Computed values

Q: What does hybrid DFT (HSE06) give for SrTi2O4 (strontium titanium oxide) (Cmcm)?
A: The largest atomic moment is 0.64 μB, the magnetisation is 0.00 T and the lead of parallel spins over the best other order is -106 meV per magnetic atom.

Q: What does DFT (r2SCAN) give for 14H-SiC (P3m1) (remark: no self-trapped carrier was found)?
A: The hole self-trapping energy is 0.00 eV.

In experiments on Ga2O3 (monoclinic, C2/m), the band gap is 4.9 eV.
Q: What does hybrid DFT (HSE06) give for Ga2O3 (gallium oxide) (Ia-3)?
A: The calculated band gap is 4.32 eV.

Task: estimate the DFT (r2SCAN) result for ScTaN2 (scandium tantalum nitride) (P6_3/mmc).
Answer: density 9.83 g/cm³, energy above competing phases -77 meV/atom and cohesive energy 7.26 eV/atom

Experiment gives In0.5Al0.5P (zincblende random alloy, F-43m) a smallest direct gap of 2.6 eV (film, low-temperature optical absorption).
Task: estimate the hybrid DFT (HSE06) result for ordered In0.5Al0.5P (P-4m2).
Answer: calculated band gap 2.27 eV

Task: estimate the r2SCAN+rVV10 result for Tl3CdBr2Cl3 (C2/m).
Answer: bulk modulus 22 GPa

Task: estimate the r2SCAN, against HSE06's band edges result for a K-for-Ba substitution in Ba3PtZrSe3S3 (Cc).
Answer: defect's donor level, below the conduction-band bottom 2.03 eV, defect's acceptor level, above the valence-band top 0.39 eV, defect's deepest level, from the nearer band edge 0.39 eV, peak energy of the acceptor's emission 1.41 eV and defect's classical barrier to capture 1.01 eV

Q: What does r2SCAN+rVV10 give for the (0001) face of ordered In6.5Ga1.5Sb11 (P3m1)?
A: The surface energy is 0.48 J/m2.